Computed values

At the DFT (PBEsol) level, Nb5Mo4 in I4/mmm shows an atomic volume of 16.4 Å³ per atom.
At the DFT (PBEsol) level, Ni2Fe3Mn2 in C2/m (remark: not the ground state; doubtful) shows an atomic volume of 10.2 Å³ per atom.
At the DFT (PBEsol) level, Ag3RhSc4 in P4/mmm shows an atomic volume of 18.5 Å³ per atom.
At the HISS level, Sn2Cu in Fm-3m shows an atomic volume of 22.0 Å³ per atom.
At the DFT (r2SCAN) level, Au3La in P6_3/mmc shows an atomic volume of 22.7 Å³ per atom.
According to DFT (PBEsol), IrV3Zr2 in R-3m has an atomic volume of 16.1 Å³ per atom.
At the SevenNet-0 (machine-learned potential) level, CdRb2O2 in Pbcn shows an atomic volume of 22.4 Å³ per atom.
According to DFT (r2SCAN), NbP2 in C2/m has an atomic volume of 16.0 Å³ per atom.
According to DFT (r2SCAN), ordered Hg0.25Zn0.75S in P3m1 has an atomic volume of 21.0 Å³ per atom.
According to DFT (r2SCAN), BaIrIn2 in Cmcm has an atomic volume of 26.3 Å³ per atom. In experiments on it, the volume is 25.71 Å³/atom (diffraction).
At the DFT (PBEsol) level, AlCuSSe in Cc shows an atomic volume of 19.6 Å³ per atom.
According to CHGNet 0.3.0 (machine-learned potential), CaCoF4 in I41/a has an atomic volume of 13.3 Å³ per atom.
According to SevenNet-0 (machine-learned potential), TaCo6Al in P4/mmm has an atomic volume of 11.7 Å³ per atom.
According to hybrid DFT (HSE06), Al8Pt2RhCo3 in Cm has an atomic volume of 13.6 Å³ per atom.
At the DFT (r2SCAN) level, ordered Hf1.5Zr0.5N2O in Amm2 shows an atomic volume of 17.3 Å³ per atom.
At the rev-vdW-DF2 level, BiSb3As4Se4 in Cm shows an atomic volume of 27.0 Å³ per atom.
At the DFT (r2SCAN) level, Ti3Sn in Pm-3m shows an atomic volume of 18.0 Å³ per atom.
According to DFT (r2SCAN), Ag2Al2SO3 in C2 has an atomic volume of 14.5 Å³ per atom.
At the hybrid DFT (HSE06) level, ordered Hf0.5Ti0.5Nb2Ga3 in C2/m shows an atomic volume of 16.5 Å³ per atom.
At the DFT (r2SCAN) level, SnSr2Te3 in C2/c shows an atomic volume of 36.7 Å³ per atom.
At the rVV10 level, Nb2FeTe3S3 in Cm shows an atomic volume of 23.5 Å³ per atom.
According to DFT (r2SCAN), BeRbI3 in C2/m has an atomic volume of 39.8 Å³ per atom.
According to DFT (r2SCAN), Sn3Ba in P6_3/mmc has an atomic volume of 32.5 Å³ per atom. Measurements on it find a volume of 30.93 Å³/atom (120 K, diffraction).
At the DFT (PBEsol) level, Pt2I3Br2Cl in P1 shows an atomic volume of 29.6 Å³ per atom.